With DFT-PBEsol, we obtain for TiCr4As3S (space group No. 12) a calculated band-gap energy of 0.00 eV.

With DFT-r2SCAN, we obtain for a H interstitial defect (H_i) in CoRu3As8 (space group No. 10) (remark: in a cell of 24 atoms) a binding energy of a single interstitial H atom of -0.97 eV and a relaxation volume Ω_rel of an interstitial hydrogen atom of 4.1 Å³.

With DFT-r2SCAN, we obtain for Nb3C2O2 (space group P-3m1) a volume per atom of 11.8 Å^3/atom.

Calculations on a (021)-oriented Os2GeSi surface (space group No. 4) with DFT-r2SCAN (remark: may be polar) yield a surface energy per unit area of 2.08 J m-2.

With DFT-r2SCAN, we obtain for BeCN2 (space group No. 185) a weighted surface energy of the Wulff shape of 1.09 J m-2, a largest {hkl} Wulff area fraction of 53 %, a flatness of the crystal's equilibrium form of 1 and a formation energy ΔEf for a 5 nm crystallite of -0.521 eV/atom.

With DFT-r2SCAN, we obtain for MnSc5Nb6O24 (space group No. 2) a volume per atom of 11.5 Å^3/atom.

With DFT-HSE06, we obtain for Al2Mo3O12 (space group Pbcn) a total magnetic moment per atom of 0.00 Bohr magnetons per atom.

With DFT-r2SCAN, we obtain for a neutral Pt vacancy in Pt5In3 (space group R3m) (Pt-rich) a defect formation enthalpy ΔHf of 0.84 eV.

Calculations on the (111) surface of Lu2ZnSe4 (space group Fd-3m) (slab: large) with the study of adsorption in HSE06+D4 (starting from r2SCAN's structures) yield a ΔE_ads(CO) at the HSE06-D4 level of -0.75 eV.

Calculations on a H interstitial defect (H_i) in CdBeTe2 (space group No. 33) with the study of a defect (r2SCAN, against HSE06's band edges) yield an energy of formation of the defect with the Fermi energy at the gap centre, in the growth limit that favours it of 1.73 eV.

With r2SCAN+rVV10, we obtain for CaSb3S3Br5 (space group Pm) an E_form of -0.91 eV/atom.

Calculations on BaAl4 (space group No. 74) with DFT-r2SCAN yield a mass density of 3.43 g/cm³, an E_hull (compound itself excluded from the hull) of 216 meV per atom, a cohesive energy of 3.35 eV/atom and an electronic DOS g(EF) of 0.39 per eV per atom. As measured, BaAl4 (I4/mmm) has a density of 3.54 g/cm³ (X-ray density).

With r2SCAN+rVV10, we obtain for a (001)-oriented ThSi surface (space group No. 141) a surface energy per unit area of 1.37 J m-2.

With DFT-r2SCAN, we obtain for SmTiO2N (space group No. 7) an E_form of -2.98 eV/atom.

Calculations on K2Cd2AsI3 (space group No. 115) with r2SCAN+rVV10 yield an E_form of -0.99 eV/atom.

With DFT-HSE06, we obtain for RbScTe2 (space group I4/mcm) a calculated Eg^dir of 2.18 eV and a bandgap calculated with spin–orbit coupling (SOC) of 2.12 eV.

Calculations on Si39BC39As (space group No. 1) with DFT-r2SCAN yield an E_form of -0.26 eV/atom.

Calculations on a (10-10)-oriented LuGa3 surface (space group No. 194) with r2SCAN+rVV10 yield a vacuum work function of 4.55 eV.

Calculations on KBaTeF (space group No. 129) with r2SCAN+rVV10 yield a mass density of 4.42 g/cm³, an E_hull (compound itself excluded from the hull) of 108 meV per atom and a cohesive energy of 4.11 eV/atom.

With DFT-HSE06, we obtain for Na2O2 (space group P-62m) a calculated Eg^dir of 4.45 eV.

With DFT-PBEsol, we obtain for a (001)-oriented YPa3N4 surface (space group No. 129) a vacuum work function of 1.66 eV.

Calculations on Ni3Pd (space group No. 51) with DFT-r2SCAN yield a maximum local moment m_max of 0.89 Bohr magnetons, a μ0M of 0.66 T, a Fermi-level spin polarization magnitude of 77 % and an energetic preference for ferromagnetism over the lowest-lying alternative ordering of 28 meV per magnetic atom. Experimentally, Ni0.75Pd0.25 (alloy, Fm-3m) has a saturation moment per atom of 0.59 μB.

With DFT-r2SCAN, we obtain for Ag7Au11In2 (space group P4mm) an incompressibility of 124 GPa.

With DFT-r2SCAN, we obtain for LaAsO4 (space group No. 88) a total magnetic moment per atom of 0.00 Bohr magnetons per atom.

Calculations on TlAgF2 (space group No. 62) (no spin) with DFT-r2SCAN yield a mass density of 8.55 g/cm³ and a cohesive energy of 3.17 eV/atom.

Calculations on ScSe3 (space group No. 63) with rev-vdW-DF2 yield an E_form of -1.06 eV/atom.

Calculations on Cu(HSO4)2 (space group No. 2) with r2SCAN+U+rVV10 yield a volume per atom of 10.6 Å^3/atom.

With DFT-r2SCAN, we obtain for SrAl2C2 (space group No. 139) a rigidity modulus of 51 GPa and a Young's modulus of 131 GPa.

With HSEsol, we obtain for Mg8Hg23BPS31 (space group No. 8) an E_form of -0.56 eV/atom.

Calculations on a (0001)-oriented Sc2Hf3Si3 surface (space group No. 193) with DFT-r2SCAN yield a surface energy per unit area of 1.75 J m-2.

Calculations on SnBi (space group No. 160) with r2SCAN+rVV10 yield an interlayer slip barrier per unit area of 2.19 meV/Å² and an energy barrier for interlayer sliding at the more resistant gap if two exist of 2.19 meV/Å².

Calculations on TlNb8P4Se8 (space group No. 187) with r2SCAN+rVV10 yield a volume per atom of 22.3 Å^3/atom.